Computed values

PET-MAD-S 1.6+D3(BJ) (machine-learned potential) gives a nanosheet of Pt$_4$SeS$_5$Te$_2$ a ΔE$_{mix}$ vs. isostructural 2D Pt$_2$Se$_3$Te and 2D Pt$_2$S$_3$Te of 7.630 meV atom⁻¹.

In experiments on bulk TaNO (C2/m), the smallest direct gap is 2.59 eV (powder, optical). HSE06@PBE gives the (100) surface of TaNO [C2/m] (6.2 Å film) a theoretical minimum direct band gap of 3.859 eV.

r2SCAN+D3(BJ) predicts that a nanosheet of tetragonal AuBr [P4$_2$/ncm, #138] (3-layer-thick film) (remark: doubtful) has a direction-averaged hole mass m$_h$ (harmonic mean) of 0.413 mₑ.

DFT (PBE) predicts that Hf2Zr2N3 [R3m] (remark: without LO-TO splitting) has a top zone-centre optical mode of 536 cm⁻¹.

DFT (PBEsol) predicts that the orthorhombic BAlN$_2$(100) surface [Pmn2$_1$, #31] (7.1 Å thin film) has a γ$_{surf}$ of 1.1 J m⁻².

In experiments on AlAs (F-43m), the ionisation energy is 6 eV. HSE06 hybrid DFT gives the zinc-blende AlAs(110) surface [F$\bar{4}$3m, #216] (18.1 Å thin film) an ionization energy of 5.8 eV.

revPBE+D3(BJ) predicts that the rutile GeO$_2$(110) surface (6.3 Å thin film) has an ionization energy of 7.9 eV.

DFT (PBEsol) predicts that a V$_{\mathrm{N}}^{0}$ center (site 4 of 6) in trigonal Sc$_3$InAl$_2$N$_6$ [P3m1, #156] (48 atoms per supercell, pure elements as reference) has an E$_f$ of 1.8 eV.

DFT (PBE) predicts that NaAlAsI [Fmmm] has a formation enthalpy of -0.5 eV/atom.

RPBE predicts that a Lu$_{\mathrm{Ca}}$ center in tetragonal ordered Sr$_{0.5}$Ca$_{0.5}$F$_2$ [P4/mmm, #123] (substituted fraction x = 1/4) (remark: doubtful: it includes the strain energy of another functional's geometry) has an energy of substitution of 2.8 eV.

DFT-LDA predicts that a Si$_{\mathrm{Nb}}^{0}$ center in orthorhombic NbTi$_3$Si$_4$ [Pmmm, #47] (32 atoms per supercell, pure elements as reference) has an E$_f$ of 1.0 eV.

DFT (PBE) predicts that a H$_{\mathrm{i}}^{0}$ center in trigonal LiBaGaF$_6$ [P312, #149] (simulation box of 27 atoms) has a largest atomic shift in the host crystal of 0.030 angstrom.

r2SCAN meta-GGA gives a Nb$_{\mathrm{Mo}}$ center in orthorhombic MoN [Amm2, #38] (-3% (10$\bar{1}$0) epitaxial strain, dopant fraction 1/16) a near-Fermi-level density of states (DOS, window half-width ≈ 0.4 eV) of 0.504 states/eV per atom.

PBE+D3(BJ) gives a nanosheet of monoclinic HfVS$_4$ [P2/m, #10] (1 monolayer) a magnetization M of 0.2 μ_B/atom.

DFT (PBEsol) gives Ga substituting for Sn in SnGe9Si2 [P3m1] (1 in 4) (remark: doubtful: the moment doesn't fit the electron count, so bands are partly filled on this k-mesh) a net magnetic moment of the simulation cell (spin only) of 0.614 Bohr magnetons and a largest on-site spin moment of 0.026 Bohr magnetons.

DFT (PBEsol) predicts that a V$_{\mathrm{As}}^{0}$ center in rhombohedral GaBAsSb [R3m, #160] (simulation box of 28 atoms) has a largest atomic shift in the host crystal of 0.540 angstrom.